Calculated properties

| compound | space group | case | method | remark | result | lab value |
|---|---|---|---|---|---|---|
| HgZn$_{3}$S$_{2}$Te$_{2}$ | P3m1, trigonal | -3% biaxial strain in the (0001) plane | PBEsol+D3 | doubtful: so small a gap may close between the k-points | calculated band gap 0.03 eV | - |
| nitratine (NaNO3) | R-3c | +0.75% biaxial strain in the (0001) plane | HSE06@PBE | - | calculated band gap 5.20 eV | - |
| ZrVMn | Imma, orthorhombic | +1.5% uniaxial strain along [010] | PBE | - | lattice constant a 5.049 Å; lattice constant b 5.256 Å; lattice constant c 7.005 Å; density 7.042 g/cm³; mean distance to the nearest neighbour 2.646 Å; shortest distance from Mn to its first shell of neighbours 2.524 Å | - |
| MgAl$_{2}$O$_{4}$ (magnesium aluminum oxide) | I4/mmm, tetragonal | - | r2SCAN | - | volume 9.8 Å³ per atom | MgAl2O4 (Fd-3m): volume 9.42 Å³/atom (diffraction) |
| HfTa$_{2}$O$_{6}$ | P-3m1, trigonal | - | PBEsol | - | density of states within about 0.2 eV of the Fermi level 0.285 states/eV per atom | - |
| W$_{7}$Mo | C2/m, monoclinic | +1.2% biaxial strain in the (001) plane | r2SCAN | - | longest distance from W to its first shell of neighbours 2.774 Å; strain normal to the (001) plane -0.938 % | - |
| MgZnSnSe$_{4}$ | C2/m, monoclinic | - | SevenNet-0 (machine-learned potential) | - | formation energy -0.58 eV per atom | - |
| montroydite (mercury oxide) | - | - | PBE+D3 | - | hole mass (harmonic mean over directions) 1.260 m_e | - |
| CoCu | P-6m2, hexagonal | +0.8% uniaxial strain along [11-20] | PBEsol | - | volume 10.9 Å³ per atom | - |
| V$_{5}$CrRu$_{10}$B$_{4}$ | P4/m, tetragonal | - | PBE | - | formation energy -0.31 eV per atom | - |
| BiSbTe$_{3}$ | - | sheet, +4.5% biaxial strain in its plane | r2SCAN | - | energy relative to the unstrained cell 29.57 meV/atom; mean in-plane stress, positive in tension 2.948 N/m | - |
| BiSbSe$_{3}$ | C2/m, monoclinic | - | PBE+D3(BJ) | - | density 7.078 g/cm³; mean distance to the nearest neighbour 2.710 Å; lattice constant a 14.57 Å; lattice constant b 3.993 Å; lattice constant c 9.176 Å; β of the conventional cell 93.75 ° | - |
| TaW$_{3}$Mo$_{3}$ | Cm, monoclinic | - | SevenNet-0 (machine-learned potential) | - | volume 16.4 Å³ per atom | - |
| SrSnTi2Se6 | P4/mmm | - | PBE | doubtful | density of states within about 0.2 eV of the Fermi level 0.372 states/eV per atom | - |
| SnO$_{2}$ (stannic oxide) | P3$_{2}$21, trigonal | - | LDA | - | volume 14.5 Å³ per atom | SnO2 (P42/mnm): volume 11.97 Å³/atom (diffraction) |
| Ca$_{2}$InTaO$_{6}$ | P4/mmm, tetragonal | - | r²SCAN+rVV10 | without LO-TO splitting | highest zone-center phonon frequency 845 cm⁻¹ | - |
| AgInI$_{2}$ | - | sheet, -0.8% uniaxial strain along a shortest lattice vector | LAK | - | electron affinity 3.18 eV | - |
| monoclinic HfO2 | P21/c | +1.5% biaxial strain in the (001) plane | vdW-DF-cx | - | mean electron effective mass 1.32 electron masses | - |
| InCo$_{3}$Ga$_{2}$O$_{9}$ | Cmcm, orthorhombic | - | PBE+U | - | lattice constant a 9.637 Å; lattice constant b 5.605 Å; lattice constant c 12.16 Å | - |
| B1 lanthanum monophosphide | - | - | PET-OMat-S (machine-learned potential) | without LO-TO splitting | highest zone-center phonon frequency 141 cm⁻¹ | - |
| W2CoPt | Pmm2 | at 8 GPa | LDA | - | volume 13.4 Å³ per atom | - |
| ScTaO4 | I-4m2 | - | PBEsol | - | bulk modulus 177 GPa | - |
| CrZrHfN3 | I4mm | on the lattice of CrTiHfN3 | SCAN | - | density of states within about 0.2 eV of the Fermi level 0.282 states/eV per atom; spin polarisation near the Fermi level -16.70 %; largest spin moment on one atom 2.232 μB | - |
| LiH$_{2}$OCl | Cmcm, orthorhombic | +1.5% biaxial strain in the (100) plane | PBE | - | volume 11.8 Å³ per atom | unstrained LiH2OCl (Cmcm): volume 11.26 Å³/atom (173 K, diffraction) |